Ba2SnPbO6 (space group P4/mmm, tetragonal) / PBEsol (remark: doubtful) / shear modulus (Hill average) 79.93 GPa / Young's modulus (Hill average) 198.1 GPa / elastic constant C11 247.9 GPa / elastic constant C12 65.42 GPa / elastic constant C13 65.90 GPa / elastic constant C33 247.6 GPa
TiO2-II (space group Pbcn) / PBE / lowest optical phonon at the zone centre (negative if imaginary) 131.6 cm⁻¹ / mean electronic relative permittivity 7.439 / long-wavelength refractive index (mean over directions) 2.727; vs observed: TiO2 (P42/mnm): electronic permittivity 6.34 (average over crystal directions); TiO2 (phase not stated): refractive index 2.58
PbCaFe2O6 (space group P4/mmm, tetragonal) / SevenNet-l3i5 (machine-learned potential) / bulk modulus 115 GPa
CuIn (space group P4/mmm) / PBE / density of states within about 0.2 eV of the Fermi level 0.366 states/eV per atom